Simulation summary

| Formula | Symmetry | System | Functional | Remark | Valence band maximum below the vacuum level [eV] | observed |
|---|---|---|---|---|---|---|
| Pb3Cd2Se5(010) surface | C2/m, #12 | 6.0 Å thick film | DFT (r2SCAN) | - | 4.9 | - |
| InGaSSe | R3m | sheet, 3 layers | rev-vdW-DF2 | doubtful | 5.3 | - |
| Hf2N2O(001) surface | C2/c, #15 | 9.6 Å thick film | DFT (r2SCAN) | - | 2.7 | - |
| CaF2(110) surface | Fm-3m, #225 | 9.4 Å thick film | DFT (PBEsol) | - | 6.6 | CaF2 (Fm-3m): ionisation energy 11.96 eV (printed as work function, counted from valence band top) |
| InGaSb2 | - | (11-20) film, ca. 9 Å thick, outermost antimony exchanged for phosphorus | DFT (PBEsol) | - | 5.0 | - |
| InGa2As3(100) surface | Imm2, #44 | 4.1 Å thick film | DFT (PBEsol) | - | 5.2 | - |
| InAlP2(010) surface | Cm, #8 | 10.0 Å thick film | DFT (PBEsol) | - | 5.5 | - |
| SiS2 | P2_1/c, #14 | sheet, 2-layer | PBE+D3 | - | 6.5 | - |
| Hg2SeTe(11-20) surface | P3m1, #156 | 9.1 Å thick film | hybrid DFT (HSE06) | - | 5.8 | - |
| MgSn3O4 | Amm2 | sheet, 2 layers | PBE+D3(BJ) | doubtful | 4.9 | - |
| CdI2 | - | Ga_{Cd} defect in a sheet, sublattice concentration 1/12 | rSCAN | - | 5.6 | - |
| InP | - | (110) film, ca. 10 Å thick, outermost phosphorus exchanged for nitrogen | AM05 | - | 4.7 | - |
| KCl | - | (110) film, ca. 8 Å thick, outermost potassium exchanged for rubidium | DFT (r2SCAN) | - | 5.6 | - |
| InAlAsSb | R3m | (11-20) surface, 6.6 Å film | DFT (PBE) | - | 4.9 | - |
| SrLaGaO4(100) surface | I4mm, #107 | 5.8 Å thick film | DFT (PBEsol) | - | 4.3 | - |
| MoSe2 | - | sheet | DFT (PBEsol) | - | 5.4 | - |
| β-Ga2O3 | C2/m | (100) surface, 18.2 Å film | DFT (PBEsol) | - | 7.1 | - |
| Ge2Sn(11-20) surface | P-3m1, #164 | 8.6-Å-thick slab passivated with hydrogen | DFT (LDA) | - | 4.6 | - |
| In4Se3S | C2/m, #12 | sheet, 2-layer | r²SCAN+D4 | - | 6.0 | - |
| HfGeTe4 | Cmc21 | (110) surface, 3.8 Å film | DFT (PBE) | - | 4.9 | - |
| LaTaO4(010) surface | P2/c, #13 | 17.0 Å thick film | DFT (r2SCAN) | - | 7.0 | - |
| MoAsF | R3m, #160 | sheet, 2-layer | PBE+D3(BJ) | doubtful | 5.7 | - |
| α-GeSe | - | sheet, 3-layer | DFT (LDA) | - | 4.7 | GeSe (orthorhombic (GeS-type, Pnma)): ionisation energy 5.47 eV (photoemission) |
| scheelite-type YVO4(001) surface | - | 8.5 Å thick film | revPBE | - | 7.0 | - |
| chalcopyrite AgGaS2 | I-42d | (110) surface, 6.0 Å film | DFT (r2SCAN) | - | 6.2 | - |
| HfSnO4 | Pnc2 | (010) surface, 9.8 Å film | HSEsol | - | 8.8 | - |
| M'-YTaO4(010) surface | P2/c, #13 | 5.4 Å thick film | DFT (PBE) | - | 7.5 | - |
| HfZrO4 | P21/c | (001) surface, 5.3 Å film | DFT (LDA) | - | 7.0 | - |
| As2Te3 | C2/m | sheet, 1 layer | DFT (LDA) | - | 4.9 | - |
| TiO2-II | Pbcn | (001) surface, 4.9 Å film | DFT (r2SCAN) | - | 7.3 | TiO2 (P42/mnm): ionisation energy 7.57 eV (single crystal, (001) face, UPS work function plus XPS valence-band edge) |
| wurtzite BP | P63mc | (10-10) surface, 11.0 Å film | hybrid DFT (HSE06) | - | 5.4 | - |
| Ga4TeSe2S | P2/m, #10 | sheet, 1L | PBE+D4 | doubtful | 5.5 | - |